Simulation summary

Formula	Space group	Case	observed	Theory	Remark	Result
orthorhombic Cs₄Au₄I₇Br₅	Cmm2	-	-	PET-MAD-S 1.6 (machine-learned potential)	-	shear sound speed (polycrystalline) 1.087 km s⁻¹; θ_D from the mean sound velocity 107.0 K
triclinic Ga₅Al₂Sb₇	P1	substitutional lead impurity at the gallium site (site 1 of 3), on 1 of 10 sublattice sites	-	DFT (r2SCAN)	-	ΔE_sub 1.28 eV
monoclinic Ga₅Al₃P₈	Cm	substitutional germanium impurity at the phosphorus site (site 4 of 8), on 1 of 16 sublattice sites	-	DFT (r2SCAN)	-	ΔE_sub 2.01 eV
orthorhombic TaW₃Mo₈(001) surface	Immm	4.7 Å thick layer	-	hybrid DFT (HSE06)	-	WF 3.78 eV
FeCo6Ni5	Immm	(001) surface, 5.2 Å film	-	DFT (r2SCAN)	-	mean density of states in a window of roughly ±0.2 eV centred on E_F 0.871 states/eV per atom; spin polarization around the Fermi energy -64.78 %; maximum local spin moment 2.979 Bohr magnetons
orthorhombic Ta₅Nb₃W₈	Cmm2	substitutional hafnium impurity at the tantalum site (site 5 of 5), 6.67% Hf-doped	-	DFT (r2SCAN)	-	mean density of states in a window of roughly ±0.4 eV centred on E_F 0.773 states/eV per atom
Cr2Ag2SbS6	C2/m	(010) surface, 10.7 Å film	-	PBEsol+U+SOC	-	net magnetic moment μ 0.45 μB per atom
cubic RuO₂	Pa3̄	substitutional carbon impurity at the oxygen site, on 1 of 16 sublattice sites	-	WC	doubtful: it includes the strain energy of another functional's geometry	ΔE_sub 4.70 eV
hexagonal Zr₂Ge(101̄0) surface	P6̄2m	12.8 Å thick layer	-	hybrid DFT (HSE06)	doubtful: it includes the strain energy of another functional's geometry	surface energy γ 2.04 J/m²
tetragonal BaSe₂S(100) surface	P4̄2₁m	7.1 Å thick layer	-	DFT (PBEsol)	-	ionisation energy 5.18 eV
tetragonal Co₂NiAl₃(110) surface	P4/mmm	8.0 Å thick layer	-	EV93	-	mean density of states in a window of roughly ±0.2 eV centred on E_F 0.617 states/eV per atom
rhombohedral CsLuTe₂	R3̄m	-	-	DFT (PBEsol)	-	bulk modulus B_0 31 GPa
double perovskite Ba₂FeWO₆	Fm3̄m	substitutional gold impurity at the iron site, on 1 of 4 sublattice sites	-	DFT (PBEsol)	-	ΔE_sub 4.28 eV
hexagonal Nb₅Si₄	P6₃/mcm	substitutional germanium impurity at the silicon site (8-fold site), on 1 of 16 sublattice sites	-	r2SCAN+SOC	-	ΔE_sub 0.64 eV
VPdTe₄	-	substitutional iron impurity at the vanadium site in a sheet, on 1 of 6 sublattice sites	-	hybrid DFT (HSE06)	doubtful	total magnetic moment per cell 7.108 Bohr magnetons
MnP-type WP	Pnma	(010) surface, 9.7 Å film	bulk WP (Pnma): band gap 0 eV (a metal, no gap)	r2SCAN+SOC	-	calculated bandgap energy 0.00 eV
tetragonal Fe₃Pt₄Ni₅	P4̄m2	neutral antisite nickel on the iron sublattice (next to 6 Ni and 6 Pt), 48 atoms per supercell, pure elements as reference	-	DFT (r2SCAN)	-	formation energy 0.64 eV
tetragonal IrIn₂	I4/mcm	-	-	DFT (PBEsol)	-	mean density of states in a window of roughly ±0.2 eV centred on E_F 0.484 states/eV per atom; Voigt–Reuss–Hill shear modulus 44.94 GPa; modulus of elasticity (Hill average) 119.3 GPa; elastic stiffness coefficient c11 162.5 GPa; elastic stiffness coefficient c12 113.7 GPa; elastic stiffness coefficient c13 72.55 GPa
AgLaO2	R-3m	-	-	SevenNet-0 (machine-learned potential)	-	elastic stiffness coefficient c44 10.34 GPa; Poisson's ratio ν_H in the Hill approximation 0.380
PdPt6	C2/m	-	-	PBEsol+DMFT	-	maximum long-time d-shell magnetic moment in the paramagnetic phase 0.076 Bohr magnetons; max. instantaneous d moment 0.766 Bohr magnetons; ratio of the quasiparticle effective mass to the band mass 1.014
orthorhombic CoNiInSb	Pmma	neutral antisite indium on the antimony sublattice, calculated in a cell of 32 atoms	-	DFT (PBEsol)	-	average displacement of first-nearest-neighbor atoms away from the defect site 0.076 angstrom; maximum host-atom displacement Δr_max 0.146 angstrom
Hf2PtSe4Te2	Cm	-	-	r2SCAN+D3(BJ)	-	calculated lowest direct bandgap 0.567 eV
Ta2W2SSe7	P3m1	neutral Ta vacancy (site 2 of 2), 48-atom cell	-	r2SCAN+D3(BJ)	-	average displacement of first-nearest-neighbor atoms away from the defect site 0.026 angstrom; maximum host-atom displacement Δr_max 0.104 angstrom
CsNaPH	P3m1	(11-20) surface, 15.2 Å film	-	HISS	doubtful: it includes the strain energy of another functional's geometry	surface energy γ 0.33 J/m²
Sc4C2SbP	P-6m2	Bi substituting for Sb, 1 in 4	-	r2SCAN-L	-	mean density of states in a window of roughly ±0.4 eV centred on E_F 0.232 states/eV per atom
cubic HfIrSn(110) surface	F4̄3m	4.5 Å thick layer	-	PET-OMat-S (machine-learned potential)	-	surface energy γ 1.34 J/m²
4Hb-TaSe2	P63/mmc	Fe substituting for Ta (site 2 of 2), 1 in 12	-	rVV10	-	ΔE_sub 1.42 eV
MgBeZnTe3	P3m1	-	-	hybrid DFT (HSE06)	-	calculated bandgap energy 2.80 eV
orthorhombic Mg₃In₂Ga	Cmmm	-	-	DFT (LDA)	-	calculated bandgap energy 0.00 eV
tetragonal Y₄Ag	I4/m	neutral yttrium self-interstitial, calculated in a cell of 25 atoms	-	r2SCAN+SOC	-	mean density of states in a window of roughly ±0.4 eV centred on E_F 1.244 states/eV per atom
trigonal CoCu₃Al₆(112̄0) surface	P3m1	6.1 Å thick layer	-	r2SCAN+rVV10	-	surface energy γ 1.67 J/m²
Pt₂Zn₄AlSi	-	thin (112̄0)-oriented layer, thickness t ≈ 10 Å (ordered-cell indices), Pd substitution at the outermost Pt sites	-	DFT (PBEsol)	-	average nearest-neighbor distance 2.492 angstrom; thickness d from the bottommost to the topmost atom 8.620 angstrom; distance from a substituent to the closest unsubstituted atom of the slab 2.327 angstrom